Calculations on cubic Sn5Ge3 in No. 215 with MACE-MPA-0 (machine-learned potential) yield a volume of 30.4 Å³ per atom.

Calculations on NiAs-type TiSb in P63/mmc with LDA yield a volume of 20.8 Å³ per atom. In the lab, it shows a volume of 22.91 Å³/atom (diffraction).

Calculations on rhombohedral NaNO3 in No. 155 with PET-MAD-S 1.6 (machine-learned potential) yield a volume of 12.5 Å³ per atom. Experiment gives NaNO3 (R-3c) a volume of 12.50 Å³/atom (diffraction).

Calculations on B2 LiPd with PBE yield a volume of 13.4 Å³ per atom. In experiments on it, the volume is 13.19 Å³/atom (diffraction).